Task: estimate the HISS result for Ti2AlC (R-3m) (-1.5% biaxial strain in the (11-20) plane) (remark: without LO-TO splitting).
Answer: maximum zone-center phonon frequency (no LO-TO splitting) 711 cm-1

Q: What does r2SCAN meta-GGA give for SnGeSi4 (I-4m2) (under +3.6% shear between [110] and [001]) (remark: without LO-TO splitting)?
A: The maximum zone-center phonon frequency (no LO-TO splitting) is 469 cm-1.

Task: estimate the r2SCAN meta-GGA result for Ba3Al2MoO9 (P-3m1) (remark: without LO-TO splitting).
Answer: maximum zone-center phonon frequency (no LO-TO splitting) 746 cm-1

Q: What does SevenNet-0 (machine-learned potential) give for IrPdO4 (Cmmm) (+1.5% (001) biaxial strain) (remark: without LO-TO splitting)?
A: The maximum zone-center phonon frequency (no LO-TO splitting) is 626 cm-1.

Task: estimate the SevenNet-0+D3(BJ) (machine-learned potential) result for CaGa2O4 (calcium gallate) (P21) (remark: without LO-TO splitting).
Answer: maximum zone-center phonon frequency (no LO-TO splitting) 740 cm-1

Task: estimate the HSE06+D3 result for Mg2H2O3 (P-3m1) ([11-20] axis strained uniaxially by -2%) (remark: without LO-TO splitting).
Answer: maximum zone-center phonon frequency (no LO-TO splitting) 3990 cm-1

Task: estimate the DFT (PBEsol) result for IrRhCuSi (F-43m) (remark: without LO-TO splitting).
Answer: maximum zone-center phonon frequency (no LO-TO splitting) 271 cm-1

Task: estimate the BEEF-vdW result for TaWCSe2 (P3m1) (remark: without LO-TO splitting).
Answer: maximum zone-center phonon frequency (no LO-TO splitting) 620 cm-1

Task: estimate the MACE-MPA-0 (machine-learned potential) result for FeAuF6 (R-3) (in the unit cell of RuAuF6) (remark: without LO-TO splitting).
Answer: maximum zone-center phonon frequency (no LO-TO splitting) 564 cm-1

Q: What does SevenNet-l3i5 (machine-learned potential) give for zinc-blende SiGe (F-43m) (+0.75% uniaxial strain along [110]) (remark: without LO-TO splitting)?
A: The maximum zone-center phonon frequency (no LO-TO splitting) is 337 cm-1.
As measured, Si0.5Ge0.5 (diamond-type random alloy, Fd-3m) has a highest zone-centre phonon of 490 cm⁻¹ (film, 300 K, Raman scattering).

Task: estimate the r2SCAN meta-GGA result for SrIn2I4 (C2/m) (2 GPa) (remark: without LO-TO splitting).
Answer: maximum zone-center phonon frequency (no LO-TO splitting) 143 cm-1

Q: What does DFT (PBEsol) give for Si6CSn2Ge3 (C2) (+0.8% (001) biaxial strain) (remark: without LO-TO splitting)?
A: The maximum zone-center phonon frequency (no LO-TO splitting) is 646 cm-1.

Task: estimate the HSE06 hybrid DFT result for TaPd2Al (P4/mmm) (remark: without LO-TO splitting).
Answer: maximum zone-center phonon frequency (no LO-TO splitting) 290 cm-1

Task: estimate the EAM (force field) result for CoPt2Ni (P4/mmm) (remark: without LO-TO splitting).
Answer: maximum zone-center phonon frequency (no LO-TO splitting) 245 cm-1

Q: What does DFT (PBEsol) give for wolframite-type scandium tantalate ((010) plane strained biaxially by +1.5%, remaining dimensions unchanged) (remark: without LO-TO splitting)?
A: The maximum zone-center phonon frequency (no LO-TO splitting) is 790 cm-1.

Q: What does PET-MAD-S 1.6 (machine-learned potential) give for Ti4GaPb (P-6m2) (remark: without LO-TO splitting)?
A: The maximum zone-center phonon frequency (no LO-TO splitting) is 288 cm-1.

Q: What does r2SCAN meta-GGA give for Y2Co3Al (R-3m) (remark: without LO-TO splitting)?
A: The maximum zone-center phonon frequency (no LO-TO splitting) is 363 cm-1.

Task: estimate the r2SCAN meta-GGA result for C16 Zr2Ni (+2.25% strain along [110], no Poisson relaxation) (remark: without LO-TO splitting).
Answer: maximum zone-center phonon frequency (no LO-TO splitting) 200 cm-1

Q: What does PET-OMAD-S (machine-learned potential) give for TiNbGe (P4/nmm) (remark: without LO-TO splitting)?
A: The maximum zone-center phonon frequency (no LO-TO splitting) is 351 cm-1.

Q: What does PET-OMAD-S (machine-learned potential) give for PdNiSi4 (R-3m) (remark: without LO-TO splitting)?
A: The maximum zone-center phonon frequency (no LO-TO splitting) is 338 cm-1.

Q: What does vdW-DF2 give for SrRuTeO6 (P312) (20 GPa) (remark: without LO-TO splitting)?
A: The maximum zone-center phonon frequency (no LO-TO splitting) is 699 cm-1.

Task: estimate the r2SCAN meta-GGA result for Ti2Ru3Al (P4/mmm) (+1.2% biaxial strain in the (001) plane) (remark: without LO-TO splitting).
Answer: maximum zone-center phonon frequency (no LO-TO splitting) 373 cm-1

Task: estimate the MACE-MPA-0 (machine-learned potential) result for TaVGe (Imma) (remark: without LO-TO splitting).
Answer: maximum zone-center phonon frequency (no LO-TO splitting) 338 cm-1

Q: What does DFT (PBEsol) give for Sn2Y2Cu2As3P (Cm) (remark: without LO-TO splitting)?
A: The maximum zone-center phonon frequency (no LO-TO splitting) is 258 cm-1.